First-principles data

## RuNi₃Cu₂Al₄ in P3m1
PET-OMat-S (machine-learned potential) results
volume per atom: 14 Å^3/atom

## Pd₂PtNi₅ in Cmmm, same cell size and shape as Fe₂PtNi₅
PBEsol results
average nearest-neighbour interatomic distance: 2.480 Å
Pd-site bond length averaged over the 12 nearest neighbours: 2.520 Å

## BiNbSe₄, nanosheet, in-plane uniaxial ε = +1.5%, ⊥ shortest lattice translation
PBE results
work function Φ: 5.8 eV

## GaSc₂B₃Sb₆ in P3m1, same cell size and shape as GaAl₂B₃Sb₆
PBEsol results
near-Fermi-level density of states (DOS, window half-width ≈ 0.4 eV): 0.388 states/eV per atom

## Mo₂Se₃Te in P3m1, +1.2% (0001) biaxial strain
PBE+D2 results
remark: doubtful
average electron effective mass: 0.57 m₀

## Hf₃ZrN₄ in Pm3̄m
r2SCAN results
near-Fermi-level density of states (DOS, window half-width ≈ 0.2 eV): 0.312 states/eV per atom
G_Hill: 169.6 GPa
aggregate Young's modulus Y (VRH): 424.5 GPa
elastic modulus C11: 611.5 GPa
elastic modulus C12: 121.4 GPa
elastic modulus C44: 132.1 GPa

## 2H-ScCuO₂ in P6₃/mmc, +1.2% (101̄0) biaxial strain
PBEsol results
lowest Γ-point phonon frequency excluding acoustic modes (imaginary reported as negative): 56.97 cm⁻¹

## SrCu₂O₂ in I4₁/amd
PBE results
a: 5.552 Å
cell length c: 9.862 Å
theoretical density: 5.391 g/cm^3
average nearest-neighbour interatomic distance: 1.979 Å
minimum first-shell distance around Cu: 1.857 Å
longest Cu–X distance (X = first-shell neighbor): 1.857 Å
measured: a = 5.469, c = 9.826 Å (powder), density 5.54 g/cm³ (single crystal, X-ray density, X-ray diffraction)

## MgNb3 in Pm-3m
PBE results
remark: doubtful: it includes the strain energy of another functional's geometry
energy difference ΔE with respect to the Pm3̄n phase: 6.740 meV per atom

## Sc4O3Te3 in P2/m
PBE results
ΔHf: -1.9 eV atom⁻¹

## Mg₂Zn₄SSe₅ in P3m1
PBE results
average electron effective mass: 0.14 m₀

## RuNiCu₃ in I4mm, -1.6% (110) biaxial strain
PET-OMat-S (machine-learned potential) results
volume per atom: 12 Å^3/atom